Computed values

According to PBE, Co2Cu3Al5 (space group P4/mmm) (on the lattice of Pt2Cu3Al5) has a largest spin moment on one atom of 0.714 μB.
At the r2SCAN+rVV10 level, 2H-VSe2 (on the lattice of TaSe2) shows a largest spin moment on one atom of 1.180 μB.
At the PBE+U level, Bi3CoO6 (space group No. 1) shows a largest spin moment on one atom of 2.670 μB.
At the r2SCAN level, Li2La2V3O10 (space group I4/mmm) shows a largest spin moment on one atom of 1.000 μB.
According to HSE06@PBE, KMoAl2F6 (space group No. 225) has a largest spin moment on one atom of 2.433 μB.
At the r2SCAN level, Na2B2MnO6 (space group No. 148) shows a largest spin moment on one atom of 2.940 μB.
At the PBE+U level, K4Eu2SnBi4 (space group Cm) shows a largest spin moment on one atom of 6.770 μB.
At the PBEsol level, La2AlNiO6 (space group P4/mmm) (remark: doubtful) shows a largest spin moment on one atom of 0.157 μB.
According to PBE+U, LiMn5O7F (space group No. 160) has a largest spin moment on one atom of 4.530 μB.
At the PBE level, cubic antiperovskite Mn3ZnC shows a largest spin moment on one atom of 2.399 μB. Experiment gives it an ordered moment of 1.6 μB (cubic, for Mn, ferromagnetic cubic phase, between 233 K and 380 K).
According to PBEsol, CaMn2Sb2 (space group P-3m1) (at 4 GPa) has a largest spin moment on one atom of 3.408 μB. Measurements on CaMn2Sb2 (P-3m1) at ambient pressure find an ordered moment of 3.46 μB (for Mn, neutron diffraction).
According to r2SCAN, O'3-NaNiO2 (space group No. 12) has a largest spin moment on one atom of 0.848 μB. In experiments on it, the ordered moment is 1 μB (monoclinic Jahn-Teller distorted layered structure, powder, for Ni, neutron diffraction).
At the LDA+U level, FeSbO4 (space group No. 65) shows a largest spin moment on one atom of 3.867 μB.
At the r2SCAN level, RbCoMnF6 (space group C2/m) shows a largest spin moment on one atom of 3.810 μB.
According to PBE, Ta3V2Rh5B5 (space group Pmmn) has a largest spin moment on one atom of 0.000 μB.
At the LDA level, Co2FeAl (space group No. 65) shows a largest spin moment on one atom of 2.857 μB. When CoFe0.5Al0.5 (Pm-3m) is measured, the ordered moment is 2.68 μB (film, 10 nm, for Fe, 300 K, XMCD sum rules).